DFT results

crystal  symmetry  functional  C13 [GPa]  C33 [GPa]  C44 [GPa]  Poisson's ratio νH in the Hill approximation  polycrystalline longitudinal elastic wave velocity vl [km s⁻¹]  S-wave velocity of the polycrystalline material [km s⁻¹]  experiment
Al1 O3 Y1  P3m1  DFT-PBE  40.14  49.05  36.11  0.262  5.521  3.134  Al1 O3 Y1 (Pnma): longitudinal speed of sound = 8.127 km/s (isotropic value from measured K); Al1 O3 Y1 (perovskite structure, Pnma): transverse speed of sound = 4.57 km/s (polycrystal)
BeCd2S2Se  P3m1  DFT-PBE  39.83  120.5  18.29  0.337  4.347  2.155  -
ScCu2AlO4  P-3m1  PBE+U+D3(BJ)-ATM  89.28  440.7  20.12  0.345  6.762  3.288  -
C2 Ta1 W1  P4/mmm  DFT-PBE  125.8  747.1  163.2  0.253  6.440  3.701  -